Computed values

orthorhombic Zn3PAs (#25) by PBE+D3 -> density of states within about 0.2 eV of the Fermi energy 0.109 states/eV per atom
C1b PtMnSb by vdW-DF-cx -> density of states within about 0.2 eV of the Fermi energy 0.286 states/eV per atom, average Fermi velocity 7.389 10⁵ m/s, spin polarisation near the Fermi level 71.16 %, largest on-site spin moment 3.876 Bohr magnetons [experimental value: ordered moment 4.02 μB (for Mn, XMCD sum rules)]
MoReS4, 2D form, on the lattice of ReMoSe4 by GGA-PBEsol -> density of states within about 0.2 eV of the Fermi energy 0.514 states/eV per atom, spin polarisation near the Fermi level 4.12 %, largest on-site spin moment 0.168 Bohr magnetons
trigonal PtSnSe4 (#164) by LDA -> density of states within about 0.2 eV of the Fermi energy 0.191 states/eV per atom
Li4PdCdAl2 (R3m), on the lattice of Li4PdCdIn2 by GGA-PBE -> density of states within about 0.2 eV of the Fermi energy 0.360 states/eV per atom
orthorhombic PdCo3B2 (#42) by WC -> density of states within about 0.2 eV of the Fermi energy 1.148 states/eV per atom, spin polarisation near the Fermi level -55.27 %, largest on-site spin moment 0.908 Bohr magnetons
ordered ReS1.5Se0.5, 2D form, on the lattice of W2S3Se by GGA-PBE -> density of states within about 0.2 eV of the Fermi energy 0.360 states/eV per atom
ordered NbSeS0.5Te0.5, 2D form by GGA-PBE -> density of states within about 0.2 eV of the Fermi energy 0.846 states/eV per atom